Computed values

formula, symmetry, case, theory, remark, computed bandgap [eV], expt.
WSe3, Pm-3m, -, PBEsol+SOC, -, 0.0, -
orthorhombic ordered Sr₀.₅Ca₀.₅SnO₃, "Imm2, No. 44", -, r²SCAN, -, 3.1, -
Ge2HfN4, Cc, -, PBE, -, 1.5, -
tetragonal Ir₅Sn₇, "I4mm, No. 107", "[001] axis strained by +3%, remaining dimensions unchanged", revTPSS, -, 0.0, -
trigonal GeC₅, "P3m1, No. 156", under biaxial strain of +2.4% in the (0001) plane, HSE06, "doubtful: the k-points may have missed a band edge, or a crossing of bands", 2.4, -
monoclinic ordered GeS₀.₂Se₀.₂Te₀.₆, "Cm, No. 8", -, HSEsol, -, 0.9, -
orthorhombic tridymite (silica), "C222₁, No. 20", -, HSE06@PBE, -, 7.3, "SiO2 (amorphous, fused silica): band gap = 8.9 eV"
orthorhombic Y₂WO₆ (yttrium oxytungstate), "Aea2, No. 41", in the unit cell of Bi₂WO₆, PBEsol, -, 2.6, -
orthorhombic ordered MgSe₀.₅Te₀.₅, "Pmn2₁, No. 31", -, PBEsol, -, 1.9, -
Al2AsNO8, P222, -, HSE06@PBE, -, 4.8, -
orthorhombic Sn₂PbSi, "Pmm2, No. 25", under biaxial strain of -0.75% in the (001) plane, PBE, -, 0.0, -
cubic Sn₃N₄ (tin nitride), "I4̄3d, No. 220", -, HSE06@PBE, -, 0.6, "Sn3N4 (γ, spinel, Fd-3m): band gap = 1.6 eV (direct, approximate)"
rutile titanium dioxide, -, under biaxial strain of -3% in the (001) plane, HSEsol, -, 3.4, "unstrained TiO2 (rutile, P42/mnm): band gap = 3.05 eV (298 K)"
trigonal Ga₂NP, "P3m1, No. 156", uniaxial [0001] strain of +1.2%, r2SCAN+SOC, -, 0.0, -
rhombohedral HfNCl (hafnium nitride chloride), "R3̄m, No. 166", -, r2SCAN+rVV10, -, 2.5, "band gap = 3.5 eV (β, indirect, approximate)"
orthorhombic In₃BP₂As₂, "Pmm2, No. 25", -, r²SCAN, -, 0.3, -
hexagonal ordered MnSe₀.₅Te₀.₅, "P6̄m2, No. 187", -, SCAN, -, 0.6, "MnSe0.5Te0.5 (alloy, P63mc): band gap = 2.7 eV (film, UV-visible optical transmission)"
wurtzite cadmium telluride, -, under biaxial strain of +1.6% in the (0001) plane, WC, -, 0.7, "CdTe (P63mc): band gap = 1.47 eV (film, UV-Vis absorption)"
cubic TiPtSi, "F4̄3m, No. 216", uniaxial [001] strain of -0.5%, B3LYP, -, 2.1, -
trigonal HfSSe, "P3m1, No. 156", "(0001) plane strained biaxially by +1%, remaining dimensions unchanged", B3PW91, -, 1.9, -
monoclinic CuAsBr₄, "C2/m, No. 12", P = 1.5 GPa, HSE06+D3(BJ), -, 1.5, -
Al5BN6, R3, +2.4% uniaxial strain along [0001], HSE06@PBE, -, 5.7, -
cubic WO₃ (tungsten(VI) oxide), "Pm3̄m, No. 221", -, TASK, -, 1.3, WO3 (P21/c): band gap = 2.7 eV
rhombohedral Hf₂NP, "R3̄m, No. 166", -, PBE, -, 0.0, -